DFT-r2SCAN predicts that ordered Ta2Mo0.5W2.5 (P4/mmm) has a density of electronic states g(E) within roughly 0.2 eV on either side of the Fermi level of 0.533 states/eV per atom.
DFT-PBEsol predicts that NaErO2 (I41/amd) has a spin polarisation in the vicinity of the Fermi level of -100 % and a maximum local spin moment of 2.847 μ_B.
DFT-PBEsol predicts that Sc2MgSi2 (P4/mbm) has an electron-phonon resistivity at 300 K of 37.3 micro-ohm cm.
DFT-PBEsol predicts that Mo6As5P (P-62m) has a calculated VBM–CBM gap of 0.00 eV.
DFT-r2SCAN gives ZrPd3Au2 (Cmmm) (-1% biaxial strain in the (001) plane) a cell length a of 4.044 angstrom, a b lattice parameter of 12.26 angstrom, a c of 3.972 angstrom, a ρ of 13.56 g/cm³, an average nearest-neighbor distance of 2.826 angstrom and a minimum distance from Pd to its nearest neighbors of 2.823 angstrom.
DFT-r2SCAN gives ordered Sn1.5Si1.5Pb (Amm2) (at 1 GPa) (remark: without LO-TO splitting) a highest optical phonon frequency at Γ of 396 1/cm.
DFT-PBEsol gives BeSe (P42/mnm) (+2% uniaxial strain along [001]) (remark: without LO-TO splitting) a highest optical phonon frequency at Γ of 557 1/cm. As measured, BeSe (F-43m) has a highest zone-centre phonon of 501 cm⁻¹ (film, Raman scattering).
WC gives Sr2Ge (Fm-3m) an enthalpy of formation of -0.53 eV per atom.
DFT-PBEsol predicts that AuO (I41/a) has a cell volume per atom of 14.0 A^3/atom.
BLYP+SOC predicts that L12 TiCo3 (Pm-3m) (-2.4% biaxial strain in the (110) plane) has a maximum local spin moment of 0.142 μ_B and a largest orbital moment magnitude on any atom of 0.010 μ_B.
DFT (LDA) predicts that OsHBr6 (C2/m) (at 8 GPa) has a maximum local spin moment of 0.392 μ_B.
PBEsol+SOC predicts that Pd4Ag (R-3m) has a calculated VBM–CBM gap of 0.00 eV.
DFT-PBEsol predicts that Sr2HfZr2O8 (C2/m) has a vL (polycrystal) of 5.655 km/s, an aggregate shear-wave velocity VS of 2.945 km/s and a Debye temperature (elastic) of 397.4 K.
r2SCAN+SOC predicts that ZrTiTa2Mo6 (Amm2) (-1% biaxial strain in the (001) plane) has a density of electronic states g(E) within roughly 0.2 eV on either side of the Fermi level of 0.817 states/eV per atom.
HSE06+D3(BJ) gives TaZr2S6 (P-3m1) a cell volume per atom of 20.1 A^3/atom.
DFT-r2SCAN gives Ti5Ge (Cmmm) a cell volume per atom of 16.4 A^3/atom.
DFT-r2SCAN gives RbNa2AgO2 (Pnnm) (on the lattice of RbNa2AuO2) (remark: without LO-TO splitting) a highest optical phonon frequency at Γ of 564 1/cm.
DFT-r2SCAN predicts that Cu2HgSnSe2Te2 (Fmm2) (+1% uniaxial strain along [010], other dimensions held) has a lowest zone-center optical phonon frequency (negative if imaginary) of 31.19 1/cm.
SevenNet-l3i5+D3(BJ) (machine-learned potential) gives Li2Ga2SeS3 (C2) an aggregate shear-wave velocity VS of 2.361 km/s and a Debye temperature (elastic) of 289.2 K.
DFT-r2SCAN gives W5GeSi4 (P4/mmm) a cell volume per atom of 14.2 A^3/atom.
PBEsol+D3(BJ) gives CsLiCdSe2 (I-4m2) (on the lattice of CsLiCdS2) a calculated VBM–CBM gap of 2.09 eV.
r2SCAN+D4 predicts that CaMg2Cu4 (I4/mmm) has a density of electronic states g(E) within roughly 0.2 eV on either side of the Fermi level of 0.325 states/eV per atom.
DFT-PBEsol gives Ag2B2TeSe3 (C2) an effective mass of electrons of 0.27 m_0.
DFT-HSE06 predicts that HgWO4 (I41/a) has a cell volume per atom of 13.2 A^3/atom. In the lab, HgWO4 (C2/c) shows a volume of 13.47 Å³/atom (295 K, diffraction).
PET-OMAD-S (machine-learned potential) gives B2 LuZn a cell volume per atom of 20.1 A^3/atom. In experiments on it, the volume is 21.27 Å³/atom (diffraction).
DFT-PBEsol predicts that Mo2InC (P-6m2) has a 300 K lattice-scattering resistivity in the basal plane of 25.92 micro-ohm cm, a c-axis resistivity due to electron-phonon scattering at 300 K of 58.94 micro-ohm cm, an electron-phonon coupling strength λ of 0.587 and an electron MFP at 300 K of 3.815 nm.
PET-OMat-S (machine-learned potential) predicts that Zr4PdPtSi4 (C2/m) has a cell volume per atom of 17.1 A^3/atom.
DFT (LDA) predicts that rhombohedral BaTiO3 (R3m) (+0.8% biaxial strain in the (11-20) plane) has a cell volume per atom of 12.6 A^3/atom. Experimentally, unstrained BaTiO3 (R3m) has a volume of 12.84 Å³/atom (diffraction).
DFT-r2SCAN gives Cu4TiTe4 (I-42m) an εs of 12.7.
DFT-PBEsol predicts that RbMgInF4 (I4mm) has an effective mass of electrons of 0.59 m_0.
DFT-r2SCAN gives Ga2BiSbO8 (Immm) a calculated VBM–CBM gap of 0.57 eV.
PET-OMAD-S (machine-learned potential) predicts that ScZrN2 (P4/mmm) (-0.5% uniaxial strain along [110]) has an E_strained − E_unstrained of 0.400 meV per atom and a uniaxial tensile stress (negative in compression) of -2.316 GPa.